Within DFT-r2SCAN, Fe2InIrO6 (P-3m1) is found to have a crystallographic density D$_x$ of 7.56 g/cm^3, an E$_{compound}$ − E$_{competing}$ phases of 99 meV atom⁻¹ and an energy of cohesion of 5.01 eV atom⁻¹.
RbCaS (P4/nmm) was studied in DFT-r2SCAN, where its crystallographic density D$_x$ equals 1.60 g/cm^3, its E$_{compound}$ − E$_{competing}$ phases equals 278 meV atom⁻¹, its energy of cohesion equals 3.29 eV atom⁻¹ and its DOS(E$_F$) equals 0.45 per eV per atom.
dicobalt boride (Co$_2$B) (I4/mcm) was studied in DFT-r2SCAN, where its cell volume per atom equals 9 Å^3/atom. In experiments on Co2B (I4/mcm), the volume is 8.85 Å³/atom (diffraction).
Within DFT-r2SCAN, SrMn$_2$PtTe$_6$ (P1) is found to have a cell volume per atom of 32 Å^3/atom.
Within r2SCAN+rVV10, bismuth indate (BiInO$_3$) (P2$_1$/c) is found to have a cell volume per atom of 14 Å^3/atom. In experiments on BiInO3 (Pna21), the volume is 13.99 Å³/atom (diffraction).
Within r2SCAN+rVV10, YCu$_5$S$_4$ (P2/c) is found to have a formation energy per atom of -0.8 eV atom⁻¹.
La$_2$BeGeSiB (P6$_3$mc) was studied in DFT-PBEsol, where its cell volume per atom equals 18 Å^3/atom.
Ti$_3$VFe$_4$Co$_4$Si$_4$ (Fm$\bar{3}$m) was studied in DFT-r2SCAN, where its cell volume per atom equals 11 Å^3/atom.
Fe$_3$Co$_2$Rh$_3$ (R$\bar{3}$m) was studied in DFT-r2SCAN, where its maximum atomic magnetic moment μ$_{max}$ equals 3.33 Bohr magnetons, its spontaneous magnetization equals 1.87 T, its spin polarization ratio at the Fermi energy (absolute value) equals 70 % and its FM stabilisation energy against the most favourable competing order equals 111 meV per magnetic atom.
Cs$_5$KAsI$_3$ (P2$_1$/c) was studied in DFT-r2SCAN, where its formation energy per atom equals -1.2 eV atom⁻¹.
Within r2SCAN+rVV10, YRuGaSb$_3$ (P4/nmm) (spin polarisation off) is found to have a crystallographic density D$_x$ of 7.41 g/cm^3, an energy of cohesion of 4.28 eV atom⁻¹ and a DOS(E$_F$) of 0.465 per eV per atom.
CoFe$_3$In$_3$SnO$_{12}$ (R3) was studied in r2SCAN+U, where its net magnetization equals 0.1 μ_B/atom.